{"compound": "AlGa2Hf2", "space_group": "Fdd2, orthorhombic", "method": "a learned potential, on slabs that it relaxed and DFT didn't", "mean surface energy γ of the equilibrium morphology (slabs relaxed by ML force field, not by DFT) [J/m2]": 1.988, "area fraction of the dominant facet family in the Wulff shape (MLIP-relaxed slabs, no DFT relaxation) [%]": 20, "flatness of the equilibrium crystal shape from slabs relaxed with a machine-learning potential rather than DFT": 1.01, "Wulff shape elongation (MLIP-relaxed slabs, no DFT relaxation)": 1.07, "ECS sphericity from MLFF-relaxed slabs without DFT relaxation": 0.98}
{"compound": "AlOYb3", "space_group": "Pm-3m, cubic", "system": "(100)-oriented surface", "method": "r2SCAN", "remark": "on the YbAl side of (100), N next to Yb, H to Al and Yb", "r²SCAN barrier height ΔE‡ for dissociating adsorbed NH3 [eV]": 1.05, "NH3 dissociation barrier starting from the gas-phase molecule at the r2SCAN level [eV]": 0.25, "transition-state (TS) energy for NH3 splitting at the r2SCAN level [eV]": 0.249}
{"compound": "BeCu2SnTe4", "space_group": "I-4, tetragonal", "method": "r2SCAN+rVV10", "formation energy of the most stable exchange antisite pair [eV]": 0.28}
{"compound": "MgZrO3", "space_group": "R32", "method": "HSE06", "theoretical min. direct gap [eV]": 5.93}
{"compound": "Ca4O32V8WZr3", "space_group": "Cm, monoclinic", "method": "r2SCAN", "enthalpy of formation [eV per atom]": -2.9}
{"compound": "AsRhSb", "space_group": "P21/c, monoclinic", "method": "r2SCAN", "shear modulus G [GPa]": 81, "E [GPa]": 202}
{"compound": "AgCuHgSiS4", "space_group": "I-4", "method": "HSE06", "theoretical min. direct gap [eV]": 1.47, "theoretical E_g (with SOC) [eV]": 1.46}
{"compound": "zirconium monotelluride", "space_group": "P-6m2, hexagonal", "lab value": "volume 23.63 Å³/atom (diffraction)", "method": "r2SCAN+rVV10", "V/N [Å³ per atom]": 24}
{"compound": "BaLa2Te3", "space_group": "P-3m1, trigonal", "method": "r2SCAN+rVV10", "V/N [Å³ per atom]": 36}
{"compound": "Cu3GaNb2", "space_group": "P63/mmc, hexagonal", "system": "(11-23)-oriented surface", "method": "r2SCAN", "E_surf [J/m2]": 2.1}
{"compound": "CdLiO2Rb", "space_group": "C2/m, monoclinic", "method": "HSE06", "theoretical E_g [eV]": 2.9}
{"compound": "CaO4Sn3", "space_group": "P-62c, hexagonal", "method": "r2SCAN", "r2SCAN electronic dielectric constant": 6.19}
{"compound": "NaYIrO4", "space_group": "Pnma", "method": "r2SCAN", "V/N [Å³ per atom]": 12}
{"compound": "AsIn2P", "space_group": "P-4m2, tetragonal", "system": "point defect Cu(i)", "method": "the study of a defect (r2SCAN+rVV10, against HSE06's band edges)", "defect formation energy for a midgap Fermi level, minimized over the allowed atomic chemical potentials [eV]": 0.95, "interstitial E_f at E_F = E_g/2 (elemental chemical potential) [eV]": 0.95}
{"compound": "Ta4Ru", "space_group": "R-3m", "method": "r2SCAN", "ρ [g cm⁻³]": 16.17, "E_hull (compound itself excluded from the hull) [meV/atom]": 34, "cohesive energy [eV per atom]": 7.85, "total density of states (TDOS) at E_F [per eV per atom]": 0.53}
{"compound": "Bi4Se7Si", "space_group": "P-3m1, trigonal", "system": "(10-14)-oriented surface", "method": "r2SCAN+D4", "E_surf [J/m2]": 0.4}